First-principles data

NbWMoS$_6$ (Cm, monoclinic), +2% isotropic strain within the (100) plane; optB88-vdW; density of states N(E) averaged over approximately E$_F$ ± 0.2 eV 0.332 states/eV per atom; strain energy 5.183 meV atom⁻¹; direction-averaged in-plane stress σ$_{ip}$ (positive for tension) 2.114 GPa
YZrPt$_4$ (F$\bar{4}$3m, cubic); PBEsol; volume 17.7 Å^3/atom
ordered Sn$_{0.5}$Ge$_{0.5}$O$_2$ (Cmmm, orthorhombic), +3% isotropic strain within the (010) plane; rigid-ion Morse (force field); volume 11.2 Å^3/atom
ordered MoS$_{0.5}$Te$_{1.5}$ (P3m1, trigonal), biaxially strained by +2% in the (0001) plane, cell otherwise fixed; rev-vdW-DF2; direction-averaged in-plane stress σ$_{ip}$ (positive for tension) 3.161 GPa
ordered Cd$_{0.6}$Hg$_{0.2}$Zn$_{0.2}$Te (Cm, monoclinic); PW91; calculated band gap 0.45 eV
MnSn$_2$ (I4/mcm, tetragonal), -0.75% isotropic strain within the (100) plane; LAK; magnetization M 0.87 μ_B/atom
MgCl$_2$ (P$\bar{4}$m2, tetragonal); LDA; calculated minimum direct band gap 4.726 eV; vs expt.: MgCl2 (R-3m): band gap = 9.2 eV
tetragonal Bi1 Br2 F2 Na1 (P4mm, #99); PBE (remark: without LO-TO splitting); maximum zone-center phonon frequency (no LO-TO splitting) 282 1/cm
In2Se (I4/mmm); PBEsol; lowest Γ-point phonon frequency excluding acoustic modes (imaginary reported as negative) 66.68 1/cm
BaLaCd$_{10}$ (Pmmm, orthorhombic); PBE; ΔE$_f$ -0.20 eV per atom
PbGeH$_8$ (Amm2, orthorhombic), with the lattice vectors of PbSnH$_8$; LDA; density of states N(E) averaged over approximately E$_F$ ± 0.2 eV 0.192 states/eV per atom
PbSi$_4$C$_3$Ge$_2$ (R3m, rhombohedral); rev-vdW-DF2; mass density 5.427 g/cm3; mean nearest-neighbour distance 2.107 Å; a 3.171 Å; lattice constant c 52.78 Å; average distance from the Pb site to its first coordination shell 2.418 Å
LiNbO$_3$ (C2/m, monoclinic), +2% isotropic strain within the (001) plane; MACE-MPA-0+D3(BJ) (machine-learned potential); volume 12.4 Å^3/atom; vs expt.: unstrained LiNbO3 (R3c): volume = 10.62 Å³/atom (300 K, diffraction)
Ba2LaTaO6 (Pmm2); PBE (remark: doubtful: it includes the strain energy of another functional's geometry); ΔE$_f$ -3.01 eV per atom
Pd$_2$GeIn (C222, orthorhombic); r2SCAN; a 3.036 Å; length of lattice vector b 8.589 Å; lattice constant c 5.348 Å; mass density 9.532 g/cm3; mean nearest-neighbour distance 2.617 Å; smallest first-neighbour distance of palladium 2.591 Å
ScIn$_2$GaO$_6$ (R3, rhombohedral); MACE-MPA-0+D3(BJ) (machine-learned potential); lowest Γ-point phonon frequency excluding acoustic modes (imaginary reported as negative) 131.6 1/cm
wurtzite AlAs, biaxially strained by -3% in the (10$\bar{1}$0) plane, cell otherwise fixed; GW (G₀W₀@PBE); calculated band gap 2.11 eV; vs expt.: unstrained AlAs (cubic, F-43m): band gap = 2.16 eV (indirect)
In2AlAs2Sb (P3m1), at 2 GPa; SevenNet-0 (machine-learned potential) (remark: without LO-TO splitting); maximum zone-center phonon frequency (no LO-TO splitting) 311 1/cm
trigonal YLuAl2O6 (P-3m1), -2.4% biaxial strain in the (0001) plane; MACE-MPA-0 (machine-learned potential); volume 11.5 Å^3/atom
ordered W$_{0.25}$Mo$_{0.75}$S$_2$ (Pmm2, orthorhombic), +1.2% isotropic strain within the (010) plane; GFN1-xTB (tight binding) (remark: doubtful: it relaxed to a cell whose proportions differ from the given one's by over 8%); calculated band gap 0.83 eV
W$_2$MoO$_9$ (Cmmm, orthorhombic), -3% isotropic strain within the (010) plane; PBEsol; d$_{max}$ from O to its first coordination shell 1.909 Å; perpendicular strain ε$_⊥$ along the (010) normal 0.995 %
MoW$_2$S$_9$ (Cmmm, orthorhombic), P = 2 GPa; PBEsol; a 8.950 Å; length of lattice vector b 15.49 Å; lattice constant c 4.601 Å; mass density 3.917 g/cm3; mean nearest-neighbour distance 2.305 Å; smallest first-neighbour distance of tungsten 2.300 Å
ordered In$_{0.5}$Ga$_{0.5}$N (P3m1, trigonal), P = 6 GPa; GW (G₀W₀@PBE); calculated minimum direct band gap 0.964 eV; vs expt.: In0.5Ga0.5N (alloy, wurtzite, P63mc): band gap = 1.75 eV (film, 295 K, optical absorption)
HfTa$_2$NbC$_4$ (R3m, rhombohedral); PET-MAD-S 1.6 (machine-learned potential); bulk elastic modulus 250 GPa